| Formula | Symmetry | Case | Theory | Calculated band gap [eV] | experimental value |
|---|---|---|---|---|---|
| ordered PbCd3Se2Te1.5S0.5 | Fmm2, orthorhombic | - | TASK | 2.03 | - |
| Ca2Pt2Al | Immm, orthorhombic | - | hybrid DFT (HSE06) | 0.00 | - |
| ordered ZnSn0.75Si0.25As2 | C2, monoclinic | cell parameters taken from Zn4SiGe3As8 | DFT (r2SCAN) | 0.00 | - |
| Co2Ga3 | P-3m1, trigonal | +2% axial strain along [0001] at fixed cross-section | rev-vdW-DF2 | 0.00 | - |
| Sn3O4 | P2_1/c, monoclinic | - | r2SCAN+rVV10 | 2.08 | Sn3O4 (P21/c): band gap = 2.46 eV (powder, nanostructure, UV-vis diffuse reflectance) |
| InTeF | P-1, triclinic | - | HSE06+D3(BJ) | 1.63 | - |
| Fe2CoNi4 | Imm2, orthorhombic | cell parameters taken from Fe2PtNi4 | hybrid DFT (HSE06) | 0.00 | - |
| LaPtGaN | P4/nmm, tetragonal | +1.2% uniaxial strain parallel to [100] | SCAN | 0.00 | - |
| CdAl4Sb4Se | R3m, rhombohedral | +2.4% axial strain along [11-20] at fixed cross-section | hybrid DFT (HSE06) | 1.43 | - |
| Nb2CoTa5 | Imm2, orthorhombic | - | BEEF-vdW | 0.00 | - |
| pyrochlore Bi2Ir2O7 | - | -1.5% equibiaxial strain in (111) | DFT (r2SCAN) | 0.00 | unstrained Bi2Ir2O7 (Fd-3m): band gap = 0 eV (a metal, no gap) |
| TiNb2Sn | P42/mmc | - | PBEsol+DMFT | 0.00 | - |